DFT results

At the PBE+U level, Na6Mn2O5 in P42/mnm shows an a-axis length of 6.188 Å and a cell parameter along the c axis of 10.97 Å. At the GGA-PBEsol level, Sc2YN3 in I4/mmm (+0.8% biaxial strain in the (001) plane) shows an a-axis length of 3.300 Å, a cell parameter along the c axis of 13.74 Å, a D_calc of 4.902 g/cm³, an avg. NN distance rNN of 2.215 Å, a minimum distance from Y to its nearest neighbors of 2.333 Å and a distance from Y to its farthest first-shell neighbor of 2.368 Å. At the LDA level, Hg₆S₂SeTe₃ in Cm, no. 8 shows an a-axis length of 16.17 Å, a lattice parameter b of 4.375 Å, a cell parameter along the c axis of 10.41 Å, a D_calc of 8.101 g/cm³, an avg. NN distance rNN of 2.616 Å and a conventional unit-cell parameter β of 105.7 °. At the GGA-PBEsol level, V₂Co₃Cu₃ in C2/m, no. 12 (-3% uniaxial strain parallel to [001]) shows an a-axis length of 8.039 Å, a lattice parameter b of 3.502 Å, a cell parameter along the c axis of 6.921 Å, a D_calc of 8.901 g/cm³, an avg. NN distance rNN of 2.429 Å and a minimum distance from Co to its nearest neighbors of 2.415 Å. According to LDA, Ni4SiGe3 in Pmn21 (+3% uniaxial strain along [001]) (remark: doubtful) has an a-axis length of 3.288 Å, a lattice parameter b of 10.53 Å and a distance from Ni to its farthest first-shell neighbor of 2.820 Å. According to GGA-PBEsol, ordered ZnS₀.₅Se₀.₅ in P3m1, no. 156 (+4.5% equibiaxial strain in (0001)) has an a-axis length of 4.061 Å, a cell parameter along the c axis of 18.57 Å, a D_calc of 4.543 g/cm³, an avg. NN distance rNN of 2.386 Å, a minimum distance from S to its nearest neighbors of 2.328 Å and a distance from S to its farthest first-shell neighbor of 2.432 Å. At the GGA-PBEsol level, ordered NiGe₀.₅Si₀.₅ in Pmm2, no. 25 (+1% equibiaxial strain in (001)) shows an a-axis length of 3.192 Å, a lattice parameter b of 3.245 Å, a cell parameter along the c axis of 4.723 Å, a D_calc of 7.402 g/cm³, an avg. NN distance rNN of 2.329 Å and a minimum distance from Ni to its nearest neighbors of 2.302 Å. According to LDA, YZn₃PAs₂ in P-6m2, no. 187 (+2.25% equibiaxial strain in (11-20)) has an a-axis length of 4.444 Å, a cell parameter along the c axis of 10.52 Å, a D_calc of 4.392 g/cm³, an avg. NN distance rNN of 2.400 Å, a minimum distance from Zn to its nearest neighbors of 2.304 Å and a distance from Zn to its farthest first-shell neighbor of 2.626 Å. At the GGA-PBEsol level, VMoGe₄ in P2₁/m, no. 11 (-2% uniaxial strain parallel to [100]) shows an a-axis length of 6.178 Å, a lattice parameter b of 3.424 Å, a cell parameter along the c axis of 8.559 Å, a D_calc of 8.024 g/cm³, an avg. NN distance rNN of 2.552 Å and a minimum distance from V to its nearest neighbors of 2.516 Å. According to r²SCAN, HfSiO4 in P2 has an a-axis length of 5.695 Å, a lattice parameter b of 6.155 Å, a cell parameter along the c axis of 9.468 Å, a D_calc of 4.064 g/cm³, an avg. NN distance rNN of 1.702 Å and a conventional unit-cell parameter β of 92.04 °. In the lab, HfSiO4 (hafnon (zircon type), I41/amd) shows a density of 6.97 g/cm³. According to GGA-PBE, CdHgMg₂Se₄ in Pmm2, no. 25 has an a-axis length of 4.340 Å, a lattice parameter b of 8.672 Å, a cell parameter along the c axis of 6.057 Å, a D_calc of 4.935 g/cm³, an avg. NN distance rNN of 2.623 Å and a minimum distance from Cd to its nearest neighbors of 2.679 Å. At the LDA level, BaSnS₂ in P2₁/c, no. 14 shows an a-axis length of 6.009 Å, a lattice parameter b of 11.91 Å, a cell parameter along the c axis of 6.162 Å, a D_calc of 4.865 g/cm³, an avg. NN distance rNN of 2.673 Å and a conventional unit-cell parameter β of 97.53 °. When it is measured, a = 6.092, b = 12.162, c = 6.246 Å (monoclinic, P21/c setting, powder XRD, on the paper's own axes) and the density is 4.65 g/cm³ (monoclinic, calculated from X-ray cell). According to GGA-PBEsol, Hf4TiCN4 in R3m (-3% biaxial strain in the (0001) plane) has an a-axis length of 3.070 Å, a cell parameter along the c axis of 39.41 Å, a D_calc of 12.85 g/cm³, an avg. NN distance rNN of 2.193 Å, a minimum distance from Hf to its nearest neighbors of 2.205 Å and a distance from Hf to its farthest first-shell neighbor of 2.251 Å. According to GGA-PBEsol, In₂GaAlAs₄ in Pmm2, no. 25 (+3.6% equibiaxial strain in (010)) has an a-axis length of 4.303 Å, a lattice parameter b of 4.073 Å, a cell parameter along the c axis of 12.19 Å, a D_calc of 4.866 g/cm³, an avg. NN distance rNN of 2.560 Å and a minimum distance from Ga to its nearest neighbors of 2.508 Å. According to r²SCAN, AlB₃N₄ in P-4m2, no. 115 (+1.5% equibiaxial strain in (110)) has an a-axis length of 2.678 Å, a cell parameter along the c axis of 7.882 Å, a D_calc of 3.393 g/cm³, an avg. NN distance rNN of 1.637 Å, a minimum distance from Al to its nearest neighbors of 1.827 Å and a distance from Al to its farthest first-shell neighbor of 1.827 Å. According to GGA-PBE, HfSnO₄ in P2/c, no. 13 has an a-axis length of 5.682 Å, a lattice parameter b of 5.680 Å, a cell parameter along the c axis of 6.024 Å, a D_calc of 7.025 g/cm³, an avg. NN distance rNN of 2.066 Å and a conventional unit-cell parameter β of 118.6 °. According to GGA-PBEsol, Ta2O5 in Pmmn has an a-axis length of 3.838 Å, a lattice parameter b of 12.99 Å, a cell parameter along the c axis of 3.869 Å, a D_calc of 7.606 g/cm³ and a distance from Ta to its farthest first-shell neighbor of 2.193 Å. Experimentally, Ta2O5 (orthorhombic) has a density of 8.02 g/cm³ (theoretical density). At the GGA-PBEsol level, Li₆NBr₃ in Fm-3m, no. 225 (at a pressure of 16 GPa) shows an a-axis length of 8.039 Å, a D_calc of 3.777 g/cm³, an avg. NN distance rNN of 2.034 Å, a minimum distance from Li to its nearest neighbors of 1.769 Å, a distance from Li to its farthest first-shell neighbor of 1.769 Å and a volumetric change of -25.84 %. When Li6NBr3 (Fm-3m) at ambient pressure is measured, a = 8.928 Å (powder X-ray diffraction). At the GGA-PBEsol level, Li₂SbNbO₆ in R-3, no. 148 (+0.75% uniaxial strain parallel to [0001]) shows an a-axis length of 5.138 Å, a cell parameter along the c axis of 13.83 Å, a D_calc of 5.113 g/cm³, an avg. NN distance rNN of 1.973 Å, a minimum distance from Li to its nearest neighbors of 1.970 Å and a distance from Li to its farthest first-shell neighbor of 1.970 Å. At the GGA-PBE level, GaAlN2 in P3m1 (-1.5% uniaxial strain along [0001]) shows an a-axis length of 3.181 Å, a cell parameter along the c axis of 20.25 Å, a D_calc of 4.667 g/cm³, an avg. NN distance rNN of 1.915 Å, a minimum distance from Ga to its nearest neighbors of 1.944 Å and a distance from Ga to its farthest first-shell neighbor of 1.972 Å. At the GGA-PBEsol level, TiSiO₄ in P2, no. 3 (-1.5% equibiaxial strain in (100)) shows an a-axis length of 5.816 Å, a lattice parameter b of 5.252 Å, a cell parameter along the c axis of 9.101 Å, a D_calc of 2.507 g/cm³, an avg. NN distance rNN of 1.676 Å and a minimum distance from O to its nearest neighbors of 1.626 Å. According to GGA-PBE, Al₆PAs₃Sb₂ in P3m1, no. 156 (at a pressure of 2 GPa) has an a-axis length of 4.087 Å, a cell parameter along the c axis of 20.25 Å, a D_calc of 3.748 g/cm³, an avg. NN distance rNN of 2.473 Å, a minimum distance from Al to its nearest neighbors of 2.373 Å and a distance from Al to its farthest first-shell neighbor of 2.661 Å. At the GGA-PBEsol level, Co₃NiSi₈ in C2/m, no. 12 (-1.5% equibiaxial strain in (100)) shows an a-axis length of 12.63 Å, a lattice parameter b of 3.707 Å, a cell parameter along the c axis of 6.420 Å, a D_calc of 5.160 g/cm³, an avg. NN distance rNN of 2.278 Å and a minimum distance from Co to its nearest neighbors of 2.269 Å. At the GGA-PBEsol level, Au₃CdPb in P3m1, no. 156 (-1% uniaxial strain parallel to [11-20]) shows an a-axis length of 4.626 Å, a cell parameter along the c axis of 5.858 Å, a D_calc of 14.07 g/cm³, an avg. NN distance rNN of 2.815 Å, a minimum distance from Pb to its nearest neighbors of 2.852 Å and a distance from Pb to its farthest first-shell neighbor of 3.496 Å.